HoRh (Pm-3m): theory against experiment

### Volume
| source | value | notes |
|---|---|---|
| expt. | 19.26 Å³/atom | diffraction |
| expt. | 19.44 Å³/atom | diffraction |
| vdW-DF2 | 21.3 Å³/atom | calculated |
| PBE | 19.81 Å³/atom | calculated |
| r2SCAN | 19.33 Å³/atom | calculated |
| revPBE+D3 | 18.88 Å³/atom | calculated |
| PET-OMat (a learned potential that was trained on PBE), at its own relaxed structure and not DFT's | 19.83 Å³/atom | calculated |
| PBEsol | 18.88 Å³/atom | calculated |
| r2SCANh | 19.22 Å³/atom | calculated |
| LDA | 18.28 Å³/atom | calculated |
| B3LYP | 20.14 Å³/atom | calculated |
| PBE0 | 19.36 Å³/atom | calculated |
| optB86b-vdW | 19.25 Å³/atom | calculated |
| PBE+D3 | 19.09 Å³/atom | calculated |
| HSE06 | 19.35 Å³/atom | calculated |
| optB88-vdW | 19.59 Å³/atom | calculated |

### Lattice constant a
| source | value | notes |
|---|---|---|
| expt. | 3.387 Å | CsCl type |
| expt. | 3.377 Å | diffraction |
| PBE0 | 3.383 Å | calculated |
| r2SCAN | 3.38 Å | calculated |
| vdW-DF2 | 3.493 Å | calculated |
| LDA | 3.319 Å | calculated |
| revPBE | 3.432 Å | calculated |
| PBEsol | 3.355 Å | calculated |
| B3LYP | 3.428 Å | calculated |
| r2SCAN+D3 | 3.362 Å | calculated |
| vdW-DF-cx | 3.361 Å | calculated |
| r2SCAN+D4 | 3.37 Å | calculated |
| PBE | 3.409 Å | calculated |
| HSE06 | 3.382 Å | calculated |
| MS2 | 3.363 Å | calculated |
| vdW-DF3-opt2 | 3.374 Å | calculated |

### Formation energy
| source | value | notes |
|---|---|---|
| expt. | -174 kJ/mol, or -0.904 eV/atom | formation enthalpy, 298 K, high temperature calorimetry |
| MACE-MPA-0 (a learned potential that was trained on PBE), at its own relaxed structure and not DFT's | -0.916 eV/atom | calculated |
| RPBE | -0.871 eV/atom | calculated |
| PBE0 | -1.123 eV/atom | calculated |
| r2SCAN0 | -1.18 eV/atom | calculated |
| LDA | -0.898 eV/atom | calculated |
| HSE06 | -1.083 eV/atom | calculated |
| AM05 | -0.838 eV/atom | calculated |
| r2SCAN | -0.982 eV/atom | calculated |
| vdW-DF-cx | -0.902 eV/atom | calculated |
| PBE | -0.883 eV/atom | calculated |
| rVV10 | -0.906 eV/atom | calculated |
| BLYP | -0.993 eV/atom | calculated |
| MS2 | -0.839 eV/atom | calculated |
| PBEsol | -0.871 eV/atom | calculated |